Computed values

LDA gives rock-salt RbI (Fm-3m) a volume of 45.1 Å³/atom. Experiment gives it a volume of 49.21 Å³/atom (diffraction).

LDA gives hexagonal Mo2SiP (No. 187) a volume of 14.1 Å³/atom.

PBEsol predicts that tetragonal GaBAs2 (No. 115) has a volume of 17.8 Å³/atom.

PBEsol gives rock-salt CaS (No. 225) ((111) biaxial strain, ε = -1.6%) a volume of 21.9 Å³/atom. Experiment gives unstrained CaS (Fm-3m) a volume of 23.03 Å³/atom (diffraction).

PBEsol predicts that hexagonal WN (No. 194) has a volume of 10.1 Å³/atom. Experimentally, WN (P-6m2) has a volume of 10.23 Å³/atom (diffraction).

PET-OMAD-S (machine-learned potential) gives α-MgH2 (No. 136) (under uniaxial strain of -1% in the [110] direction) a volume of 10.0 Å³/atom. As measured, unstrained MgH2 (P42/mnm) has a volume of 10.27 Å³/atom (diffraction).

PBEsol gives trigonal Zr2As2S (No. 164) a volume of 21.1 Å³/atom.

r2SCAN+rVV10 gives tetragonal In2GaAlAs4 (No. 111) a volume of 25.3 Å³/atom.

PET-OMat-S (machine-learned potential) gives Ti2MoCN2 (P3m1) a volume of 10.0 Å³/atom.

SevenNet-l3i5 (machine-learned potential) gives cubic CeO2 a volume of 13.6 Å³/atom. As measured, it has a volume of 13.20 Å³/atom (diffraction).

r2SCAN gives tetragonal Ag2CuAl (No. 119) a volume of 15.1 Å³/atom.

optB86b-vdW predicts that cubic WRe (No. 221) has a volume of 15.4 Å³/atom.